{"compound": "tetragonal Cs4Hg3Br10 (cesium mercury bromide)", "space_group": "I4/mmm, no. 139", "method": "r²SCAN+rVV10", "V/N [Å3/atom]": 35.9}
{"compound": "A15 Nb3Ir", "method": "r²SCAN", "V/N [Å3/atom]": 17.1, "lab value": "volume = 16.92 Å³/atom (diffraction)"}